DFT results

With HSEsol, we obtain for aluminum trihydride (No. 167) a calculated E<sub>gap</sub> of 3.62 eV. Measurements on it find an optical gap of 3.72 eV (powder, UV-vis diffuse reflectance absorption edge). Calculations on Cu<sub>3</sub>KS<sub>2</sub> (No. 12) (on the r2SCAN structure) with HSE06 yield a calculated E<sub>gap</sub> of 1.53 eV. Measurements on it find a band gap of 1.46 eV (powder, UV-vis absorption). Calculations on Sr(OH)2 (Pnma) with SCAN yield a calculated E<sub>gap</sub> of 4.66 eV. Calculations on brannerite-type magnesium metavanadate (No. 12) with HSE06 (remark: it relaxed far from the starting structure) yield a calculated E<sub>gap</sub> of 4.26 eV. Calculations on Cs4Ge(P2Se6)2 (Pca21) (on the r2SCAN+rVV10 structure) with G0W0@r2SCAN, plus r2SCAN's shift by spin-orbit coupling yield a calculated E<sub>gap</sub> of 2.69 eV. In experiments on Cs4Ge(P2Se6)2 (orthorhombic), the band gap is 2.0 eV. With HSE06, corrected for spin-orbit coupling, we obtain for dithorium trisulfide (No. 62) a calculated E<sub>gap</sub> of 0.00 eV. Calculations on tetragonal perovskite lead(II) titanate (on the r2SCAN structure) with r2SCAN with spin-orbit coupling yield a calculated E<sub>gap</sub> of 2.13 eV. Calculations on thallium arsenic selenide (No. 160) (on the r2SCAN+rVV10 structure) with G0W0@r2SCAN, plus r2SCAN's shift by spin-orbit coupling yield a calculated E<sub>gap</sub> of 1.25 eV. When Tl3AsSe3 (R3m) is measured, the band gap is 1.3 eV. With HSE06 with spin-orbit coupling, we obtain for Ta<sub>2</sub>K<sub>3</sub>AsS<sub>11</sub> (No. 9) (on the r2SCAN structure) a calculated E<sub>gap</sub> of 2.76 eV. In the lab, Ta2K3AsS11 (Cc) shows an optical gap of 2.21 eV (powder, electronic absorption spectroscopy). Calculations on 6H-B NiBa<sub>3</sub>Sb<sub>2</sub>O<sub>9</sub> with r2SCAN+U, corrected for spin-orbit coupling yield a calculated E<sub>gap</sub> of 1.53 eV. Calculations on erlichmanite (osmium(IV) sulfide) (on the r2SCAN structure) with B3LYP yield a calculated E<sub>gap</sub> of 1.21 eV. Experiment gives it an optical gap of 2.0 eV (298 K). Calculations on CaCl2-type CaBr2 (Pnnm) with r2SCAN0 yield a calculated E<sub>gap</sub> of 7.04 eV.